First-principles data

Crystal & Symmetry & Functional & Remark & Volume [Å³/atom] & measured \\
\hline
Ca4RhAg3 & R-3m & r2SCAN meta-GGA & - & 23.6 & - \\
LiAgAl$_2$Se$_4$ & I$\bar{4}$ & vdW-DF-cx & - & 24.2 & - \\
Mg$_3$CdHg$_4$Se$_8$ & C2 & PET-OMat-S (machine-learned potential) & doubtful: it relaxed to a cell whose proportions differ from the given one's by over 8% & 28.4 & - \\
AuIn$_2$SnBi & P3m1 & DFT (PBEsol) & - & 26.7 & - \\
Nb$_4$Se$_7$S & P3m1 & GFN1-xTB (tight binding) & doubtful: it relaxed to a cell whose proportions differ from the given one's by over 8% & 17.1 & - \\
Ta$_3$V$_3$SiGe$_2$ & P$\bar{6}$2m & HSE06 hybrid DFT & - & 15.1 & - \\
TaNiGe & Pnma & SevenNet-0 (machine-learned potential) & - & 14.4 & - \\
Ga13C2 & R-3m & DFT (PBEsol) & - & 19.3 & - \\
YScMn$_2$CSi$_2$ & Cm & PET-OMat-S (machine-learned potential) & - & 15.0 & - \\
K3InBr4 & I4/mmm & r2SCAN-L & - & 35.6 & - \\
W2SO5 & P4mm & DFT (PBEsol) & - & 17.6 & - \\
SnGe & Pmma & DFT-LDA & - & 27.3 & - \\
SrMgCu2Ga2 & P-3m1 & DFT (PBEsol) & - & 19.1 & - \\
NiAs-type zirconium monotelluride & - & DFT (PBEsol) & - & 23.1 & volume 22.75 Å³/atom (diffraction) \\
Sr$_2$Ni$_2$SnSi$_3$ & Cm & r2SCAN meta-GGA & - & 19.7 & - \\
HfZr$_2$SnO$_8$ & P$\bar{4}$2m & MACE-MPA-0 (machine-learned potential) & - & 11.6 & - \\
Hf4Ir4Co4ZnIn3 & P-43m & PET-OMat-S (machine-learned potential) & - & 16.0 & - \\
RbMg2Hg2As3 & Pmmm & r2SCAN meta-GGA & - & 26.5 & - \\
scandium digermanide (ScGe$_2$) & P2$_1$/m & PET-MAD-S 1.6 (machine-learned potential) & - & 18.4 & - \\
La$_2$Ni$_2$Sn & P4/mbm & PET-OMat-S (machine-learned potential) & - & 22.5 & - \\
SnZrO$_3$ & R$\bar{3}$ & r2SCAN+rVV10 & - & 17.2 & - \\
AgPtCu$_{10}$ & I4/mmm & DFT (PBEsol) & - & 12.1 & - \\
AlBSb2 & I-42d & HSE06 hybrid DFT & - & 24.6 & - \\
La2PAs & P4/mmm & PET-OMat-S (machine-learned potential) & - & 28.7 & - \\